First-principles data

| formula | symmetry | system | measured | theory | remark | result |
|---|---|---|---|---|---|---|
| InGaAl2O6 | R-3 | - | - | PBEsol | - | VRH shear modulus G 90.94 GPa; Young's modulus (Voigt–Reuss–Hill average) 231.9 GPa; stiffness matrix element C11 372.2 GPa; stiffness matrix element C12 128.3 GPa; stiffness matrix element C13 74.96 GPa |
| Zn6In2N | Fm-3m | - | - | PBEsol | without LO-TO splitting | highest optical phonon frequency at Γ 233 cm⁻¹ |
| FeSb2 | I4/mcm | - | - | MACE-MPA-0 (machine-learned potential) | - | lowest optical phonon frequency at Γ (imaginary shown as negative) -47.03 cm⁻¹ |
| La2Cu3Ge | Pmm2 | - | - | LDA | - | E_f -0.4 eV/atom |
| Sn2Sb2Te5 | Cm | - | - | r2SCAN | - | unit-cell edge length a 13.97 Å; unit-cell edge length b 6.238 Å; lattice constant c 9.897 Å; mass per unit volume 6.073 g/cc; average nearest-neighbour interatomic distance 2.946 Å; angle β between the conventional lattice vectors a and c 134.8 deg |
| CoAs2 | P21/c | uniaxial strain ε = +0.5% along [010] | unstrained CoAs2 (P21/c): thermal conductivity 11.7 W/(m K) (polycrystal, 300 K, total thermal conductivity) | PET-OMat-S (machine-learned potential) | - | Tr(κL)/3 at 300 K 18.27 W m-1 K-1; direction-averaged lattice contribution to the thermal conductivity at 300 K with every element isotopically pure 18.27 W m-1 K-1 |
| Pd5ZnSe | P4/mmm | - | - | PET-OMat-S (machine-learned potential) | - | volume per atom 16 Å^3/atom |
| TaTiN | P4/nmm | - | - | r2SCAN | - | mass per unit volume 10.67 g/cc; average nearest-neighbour interatomic distance 2.214 Å; unit-cell edge length a 3.062 Å; lattice constant c 8.059 Å; avg. 1NN shell distance (Ti site) 2.256 Å |